Calculated properties

Compound  Symmetry  Case  Functional  Remark  Result  experiment
TaSi2  Fddd  +4.5% shear strain between [100] and [001]  DFT-r2SCAN  without LO-TO splitting  highest Γ-point phonon frequency 450 cm-1  -
NaIn2ClBr2  I4/mmm  -  DFT-r2SCAN  -  harmonic average of the effective mass of holes over crystal directions 0.434 m_e  -
AlRhF6  R-3  -  DFT-r2SCAN  -  ε_s 5.0  -
Sc6CoNi3Zn2  I4mm  under biaxial strain of +0.8% in the (001) plane  DFT-PBEsol  without LO-TO splitting  highest Γ-point phonon frequency 278 cm-1  -
TiTa2Nb3N6  P3m1  -  DFT-PBEsol  -  enthalpy of formation -1.38 eV atom⁻¹  -
D03 Cu3Al  -  -  MS-PBEl  -  V/N 12.1 A^3/atom  -
L12-ordered Au3Cu  -  under biaxial strain of +1% in the (110) plane  DFT-r2SCAN  -  lowest zone-centre optic mode frequency (negative when imaginary) 74.28 cm-1  -
V4Rh  C2/m  -  DFT-HSE06  -  V/N 13.0 A^3/atom  -
SrSnH6  Fm-3m  -  DFT-PBEsol  -  lowest zone-centre optic mode frequency (negative when imaginary) -167.1 cm-1  -
wurtz-kesterite copper zinc silicon sulfide  -  (100) plane strained biaxially by +2.4%, remaining dimensions unchanged  DFT-PBEsol  -  ε_s 10.1  -
TaNb3BiN3  Cm  -  PET-OMAD-S (machine-learned potential)  -  V/N 14.6 A^3/atom  -
CsF2  I4/mmm  -  mBEEF  -  mean density of states in a window of roughly ±0.2 eV centred on E_F 0.624 states/eV per atom; Fermi velocity averaged over the Fermi surface 3.733 10⁵ m/s  -
RbKAlF5  Pmmm  +3% shear strain between [010] and [100]  DFT-HSE06  -  calculated E_g^dir 8.498 eV  -
antiperovskite Co3MgC  -  -  DFT-PBEsol  -  volumetric mass density 6.832 g/cm³; mean distance to the closest neighbouring atom 2.018 angstrom; lattice parameter a 3.728 angstrom; average Mg-site bond length (12 nearest neighbors) 2.636 angstrom  a = 3.802 Å (powder X-ray diffraction)
BaMgSiSn2  I-4m2  -  DFT-r2SCAN  -  volumetric mass density 4.950 g/cm³; mean distance to the closest neighbouring atom 3.039 angstrom; lattice parameter a 4.874 angstrom; unit-cell parameter c 12.06 angstrom; average Si-site bond length (4 nearest neighbors) 2.857 angstrom  -
Pb2SiC  P3m1  -  DFT-HSE06  -  calculated electronic band gap 0.00 eV  -
hexagonal Mn3Ge  P6_3/mmc  under biaxial strain of -2.4% in the (11-20) plane  DFT-PBEsol  -  V/N 11.2 A^3/atom  -
CsKSe6At2  R3  -  DFT-PBEsol  -  lowest zone-centre optic mode frequency (negative when imaginary) 12.30 cm-1  -
ScNi2Pb  Fm-3m  -  DFT-PBEsol  -  V/N 15.4 A^3/atom  -
ordered Hf0.5Ti1.5P  I4mm  -  DFT-HSE06  doubtful: it includes the strain energy of another functional's geometry  enthalpy of formation -1.18 eV atom⁻¹  -
bismuth telluride  Pnma  -  r²SCAN+D3(BJ)  -  enthalpy of formation -0.22 eV atom⁻¹  Bi2Te3 (R-3m): formation enthalpy -79.21 kJ/mol (powder, 298 K, EMF of concentration cells)
ScAuAg  I4mm  +2% [110] uniaxial strain  DFT-HSE06  without LO-TO splitting  highest Γ-point phonon frequency 218 cm-1  -
TiWAu  P-3m1  -  DFT-r2SCAN  -  volumetric mass density 14.58 g/cm³; mean distance to the closest neighbouring atom 2.717 angstrom; lattice parameter a 4.427 angstrom; unit-cell parameter c 5.752 angstrom; average W-site bond length (14 nearest neighbors) 2.924 angstrom  -
Pb3ZnS3Te  R3m  -  BLYP  doubtful: it relaxed to a cell whose proportions differ from the given one's by over 8%  C33 10.83 GPa; C44 7.97 GPa; VRH Poisson's ratio 0.355; longitudinal wave speed c_L in a polycrystal 2.111 km/s; aggregate shear-wave velocity V_S 1.000 km/s; Θ_D (elastic) 103.2 K  -
BeZnHg4Se4Te2  Cm  at 4 GPa  CHGNet 0.3.0 (machine-learned potential)  without LO-TO splitting  highest Γ-point phonon frequency 408 cm-1  -
Sr2NbO4  I4/mmm  P = 20 GPa  AM05  -  mean density of states in a window of roughly ±0.2 eV centred on E_F 0.343 states/eV per atom  -
In2GaAlP4  Pm  -2% uniaxial strain along [010]  DFT-HSE06  -  lattice parameter a 7.004 angstrom; lattice constant b 3.938 angstrom; unit-cell parameter c 7.023 angstrom; volumetric mass density 4.104 g/cm³; mean distance to the closest neighbouring atom 2.405 angstrom; shortest Al–neighbor distance in the first coordination shell 2.354 angstrom  -
Mg2YCu2  I4/mmm  -  DFT-PBEsol  -  mean density of states in a window of roughly ±0.2 eV centred on E_F 0.600 states/eV per atom  -
CdHg5S2Se4  P1  +1% biaxial strain in the (001) plane  DFT-PBEsol  without LO-TO splitting  highest Γ-point phonon frequency 260 cm-1  -
Li2SrPbSb2  P-3m1  -  SevenNet-l3i5 (machine-learned potential)  -  lowest zone-centre optic mode frequency (negative when imaginary) 26.29 cm-1  -
wurtzite cadmium oxide  -  under biaxial strain of +1.5% in the (10-10) plane  vdW-DF3-opt2  without LO-TO splitting  highest Γ-point phonon frequency 431 cm-1  unstrained CdO (rocksalt, Fm-3m): highest zone-centre phonon 262 cm⁻¹ (infrared measurements)
YAlCO  P63mc  -  TPSSh  -  calculated electronic band gap 2.00 eV  -